When CdSiSeTe2 (#160) (-3.6% isotropic strain within the (0001) plane) is calculated with rVV10 (remark: doubtful), the energy relative to the unstrained cell is 20.61 meV/atom.
We ran PET-OMat-S (machine-learned potential) on Pt3Hg3Ga2 (#6) (remark: without LO-TO splitting) and found that its highest zone-center phonon frequency is 229 cm⁻¹.
We ran r2SCAN+rVV10 on TiSiC2 (P3m1) (+1.5% biaxial strain in the (0001) plane, other dimensions held) (remark: doubtful) and found that its mean electron effective mass is 0.30 electron masses.
When B3NP2 (#156) (+0.75% [11-20] uniaxial strain) is calculated with PBE, the theoretical band gap is 0.5 eV.
When InGa3B2P6 (#156) is calculated with SCAN, the theoretical band gap is 0.4 eV.
When Ni7AuIn4 (#10) (sheared by +1.5% between the [100] and [010] axes) is calculated with LDA, the theoretical band gap is 0.0 eV.
As measured, SiO2 (P42/mnm) has an optical gap of 8.75 eV (single crystal, 290 K, optical absorption threshold). When quartz (SiO2) (#154) is calculated with revPBE, the theoretical smallest direct gap is 6.127 eV.
As measured, CsSnCl3 (Pm-3m) has a volume of 33.35 Å³/atom (diffraction). When cubic CsSnCl3 is calculated with PET-MAD-S 1.6+D3(BJ) (machine-learned potential), the volume is 34 Å³ per atom.
We ran LDA on ScBi2FeO6 (#146) (remark: not the ground state) and found that its largest spin moment on one atom is 4.079 μB.
We ran r2SCAN on InGa2Al2N5 (#160) (-1.6% isotropic strain within the (11-20) plane) and found that its strain normal to the (11-20) plane is 1.017 %.
We ran MACE-MPA-0 (machine-learned potential) on Ca2ScNbO6 (#25) and found that its bulk modulus is 83 GPa.
When Co3Ag2Cu (#156) is calculated with PET-OMat-S (machine-learned potential), the formation energy is 0.3 eV per atom.
We ran rev-vdW-DF2 on SnSiTe (#129) and found that its bulk modulus is 38 GPa.
We ran PBEsol on RbW2O6 (#225) and found that its volume is 13 Å³ per atom.
Measurements on unstrained ZnS (8-layer polytype, P63mc) find a volume of 19.71 Å³/atom (diffraction). When 8H-ZnS (+1.6% isotropic strain within the (0001) plane) is calculated with PBE, the volume is 21 Å³ per atom.
We ran PBEsol on BaFe2HfO6 (#146) (-2.4% isotropic strain within the (0001) plane) (remark: doubtful) and found that its mean electron effective mass is 5.44 electron masses.
When Ti3Al5 (#47) (+3% isotropic strain within the (001) plane) is calculated with rSCAN, the density of states within about 0.2 eV of the Fermi level is 0.548 states/eV per atom.
We ran PET-OMat-S (machine-learned potential) on SnCo3O4 (P3m1) and found that its lowest optical phonon at the zone centre (negative if imaginary) is -71.72 cm⁻¹.
When ZrSnSe4 (P-4m2) is calculated with PET-OMat-S (machine-learned potential), the elastic constant C11 is 76.01 GPa, the elastic constant C12 is 79.96 GPa, the elastic constant C13 is 34.54 GPa, the elastic constant C33 is 60.62 GPa and the elastic constant C44 is -15.36 GPa.
We ran PET-MAD-S 1.6 (machine-learned potential) on Al3B3N5Sb (Amm2) (remark: doubtful: it includes the strain energy of another functional's geometry) and found that its formation energy is -0.4 eV per atom.
We ran HSE06@PBE on ZrSi5N8 (#6) (+3% isotropic strain within the (010) plane) and found that its theoretical smallest direct gap is 3.393 eV.
We ran PET-OMat-S (machine-learned potential) on TiWCN (#143) and found that its shear modulus (Hill average) is 135.9 GPa, its Young's modulus (Hill average) is 345.8 GPa, its elastic constant C11 is 408.0 GPa, its elastic constant C12 is 201.0 GPa, its elastic constant C13 is 124.8 GPa and its elastic constant C33 is 569.7 GPa.
When SnSi5Ge6 (#115) (sheared by +2.25% between the [110] and [001] axes) is calculated with GFN1-xTB (tight binding), the theoretical band gap is 0.3 eV.
When Mg2AsBr (#166) (-0.5% isotropic strain within the (10-10) plane) is calculated with PET-OMAD-S (machine-learned potential), the volume is 22 Å³ per atom.
When a sheet of HfW2S3Se3 (+1% biaxial strain in its plane) is calculated with r2SCAN, the energy relative to the unstrained cell is 2.962 meV/atom and the mean in-plane stress, positive in tension is 1.431 N/m.
When Ru7Rh (#38) (sheared by +1.2% between the [001] and [100] axes) is calculated with PBEsol, the density of states within about 0.2 eV of the Fermi level is 0.829 states/eV per atom, the energy relative to the unstrained cell is 1.165 meV/atom and the shear stress is 2.359 GPa.
When Mo3ReS8 (#44) is calculated with GFN1-xTB (tight binding) (remark: doubtful: it relaxed to a cell whose proportions differ from the given one's by over 8%), the lowest optical phonon at the zone centre (negative if imaginary) is 18.19 cm⁻¹.
When a sheet of WMoO6 (+1.6% biaxial strain in its plane) is calculated with PET-OMat-S (machine-learned potential), the energy relative to the unstrained cell is 6.587 meV/atom and the mean in-plane stress, positive in tension is 3.517 N/m.
We ran r2SCAN on SrCu2O3 (#65) (under an applied pressure of 3 GPa) and found that its density of states within about 0.2 eV of the Fermi level is 0.301 states/eV per atom.
When Mg3Zn5O8 (Pm) is calculated with PBE, the formation energy is -1.9 eV per atom.
We ran SevenNet-0 (machine-learned potential) on BaSrRu2O6 (#123) (remark: without LO-TO splitting) and found that its highest zone-center phonon frequency is 548 cm⁻¹.
In experiments on SnO2 (P42/mnm), the band gap is 3.6 eV (bulk). When SnO2 (P-3m1) is calculated with HSE06, the theoretical smallest direct gap is 2.958 eV.